Calculated properties

* phosphorus tribromide (PBr3) (space group R-3): r2SCAN+D4 mean atomic volume 34 Å³ per atom
* K8Cr4UO18(NO3)2 (space group P-1): r²SCAN mean atomic volume 16 Å³ per atom
* ScZr2NbC4 (space group I4/mmm): r²SCAN mean atomic volume 12 Å³ per atom
* LiMgF3 (space group Pnma): r²SCAN mean atomic volume 10 Å³ per atom
* SrLa4Ti4O15 (space group P321): PBEsol mean atomic volume 12 Å³ per atom
* AgTa(BO3)2 (space group R-3): r²SCAN mean atomic volume 11 Å³ per atom
* CaMgSi (space group P4/nmm): r²SCAN mean atomic volume 23 Å³ per atom; vs measured: CaMgSi (Pnma): volume 22.68 Å³/atom (100 K, diffraction)
* VGaAl2 (space group P42/mmc): r²SCAN mean atomic volume 14 Å³ per atom